DFT results

Calculations on the (110) surface plane of roquesite (copper indium sulfide) (slab thickness = 3.9 Å) with DFT-PBEsol yield a CBM depth below vacuum of 3.90 eV. As measured, CuInS2 (chalcopyrite, I-42d) has an electron affinity of 4.04 eV. With DFT-PBE, we obtain for Cu6BrF2I3 (space group P31m) (remark: doubtful: it includes the strain energy of another functional's geometry) a mixing enthalpy with respect to P3m1 Cu₂BrI and P3m1 Cu₂FI of 18.39 meV/atom. Calculations on a neutral vacant O site (site 2 of 4) in ordered Ge₀.₅Si₀.₅O₂ (space group P2₁, monoclinic) (24-atom host supercell) with DFT-PBEsol yield an average displacement of first-nearest-neighbor atoms away from the defect site of -0.278 angstrom and a maximum host-atom displacement Δr_max of 0.374 angstrom. Calculations on the (112̄0) surface plane of ordered Mg₀.₂₅Zn₀.₇₅S (space group P3m1, trigonal) (slab thickness = 3.8 Å) with DFT-PBEsol yield a CBM depth below vacuum of 3.21 eV. With DFT-HSE06, we obtain for a sheet of InSbTeSe₂ (remark: doubtful) an ionisation energy of 5.33 eV. Calculations on a neutral S vacancy in Mo2SSe3 (space group P3m1) (24-atom cell, from the pure elements) with PBE+D3(BJ) yield a ΔEf of 3.59 eV. With DFT-PBE, we obtain for CoPtNi₂Si₄ (cobalt platinum nickel silicide) (space group P2₁/m, monoclinic) an electronic density of states near the Fermi level (within about 0.4 eV) of 0.307 states/eV per atom. Calculations on Ge₄HfSn₂SiO₁₆ (space group P1, triclinic) with DFT-PBE yield a calculated band gap of 3.06 eV. Calculations on a neutral vacant Cl site (site 2 of 3) in Ca₆PBiCl₆ (space group P4/mmm, tetragonal) (28-atom host supercell) with PBE+D3(BJ) (remark: doubtful) yield a total spin moment ms of the cell of 0.111 μB and a max. atomic spin moment ms of 0.032 μB. With DFT-PBE, we obtain for the (100) surface of Mn2RuGe (space group Ama2) (4.1 Å film) a calculated band gap of 0.00 eV. Calculations on the (110) surface plane of ordered Sc₀.₇₅In₀.₂₅N (space group P4/mmm, tetragonal) (slab thickness = 6.8 Å) with DFT-PBE yield a γ_surf of 1.02 J/m2. With DFT-PBE, we obtain for Li₂TaNbO₆ (lithium tantalum niobium oxide) (space group C2, monoclinic) a lattice parameter a of 5.098 angstrom, a unit-cell parameter b of 9.723 angstrom, a lattice parameter c of 5.146 angstrom, a density ρ of 5.082 g/cm³, a ⟨dNN⟩ of 1.984 angstrom and a conventional unit-cell parameter β of 100.5 degrees. Calculations on the (100) surface plane of MnVP₂ (manganese vanadium phosphide) (space group Pmn2₁, orthorhombic) (slab thickness = 9.2 Å) with DFT-PBE (remark: doubtful) yield an electronic density of states near the Fermi level (within about 0.2 eV) of 0.841 states/eV per atom. Calculations on the (112̄0) surface plane of LiGaSe₂ (lithium gallium selenide) (space group R3m, rhombohedral) (slab thickness = 8.1 Å) with r2SCAN+D3(BJ) (remark: doubtful: it includes the strain energy of another functional's geometry) yield a γ_surf of 0.37 J/m2. With DFT-PBEsol, we obtain for the (111) surface of Pd (space group Fm-3m) (6.7 Å film) a vacuum work function of 5.36 eV. Measurements on the (111) surface of Pd (Fm-3m) find a work function of 5.67 eV ((111) face, from a review of measurements). With DFT-r2SCAN, we obtain for orthorhombic ruthenium diboride a mean atomic volume of 9.0 Å3/atom. In experiments on RuB2 (Pmmn), the volume is 8.97 Å³/atom (diffraction). With SevenNet-l3i5+D3(BJ) (machine-learned potential), we obtain for the (100) surface plane of AlIn₂As₂Sb (space group Imm2, orthorhombic) (slab thickness = 4.3 Å) a γ_surf of 0.57 J/m2. Calculations on Nb substituting for Hf in HfTiTe4 (space group P-3m1) (1 in 4) with PBE+D3(BJ) yield an electronic density of states near the Fermi level (within about 0.4 eV) of 0.441 states/eV per atom. Calculations on the (100) surface of ZrCuSiAs (space group P4/nmm) (5.5 Å film) with optB88-vdW (remark: doubtful: it includes the strain energy of another functional's geometry) yield a γ_surf of 1.87 J/m2. Calculations on a substitutional Bi impurity at the Sn site (4-fold site) in Sn₅C₃ (tin carbide) (space group P4̄3m, cubic) (substituted fraction x = 1/20) with DFT-PBE yield a lattice parameter a of 5.523 angstrom, an average bond length at the dopant site (4 nearest neighbors) of 2.745 angstrom and a change in cell volume per atom of 0.627 %. With rev-vdW-DF2, we obtain for MoSe₂ (molybdenum diselenide) (space group P2₁/m, monoclinic) a formation enthalpy of -0.57 eV/atom. When MoSe2 (P63/mmc) is measured, the formation enthalpy is -234.4 kJ/mol, or -0.8098 eV/atom (298 K, fluorine combustion calorimetry). Calculations on CsInF₃ (cesium indium fluoride) (space group Fm3̄m, cubic) with DFT (LDA) yield a formation enthalpy of -2.66 eV/atom. With DFT-PBEsol, we obtain for a neutral vacant Fe site in marcasite iron ditelluride (space group Pnnm, orthorhombic) (24-atom host supercell, Te-rich regime) a ΔEf of 0.68 eV. With DFT (LDA), we obtain for thenardite (Na2SO4) (space group Fddd) a mean atomic volume of 11.8 Å3/atom. When Na2SO4 (Fddd) is measured, the volume is 12.67 Å³/atom (diffraction).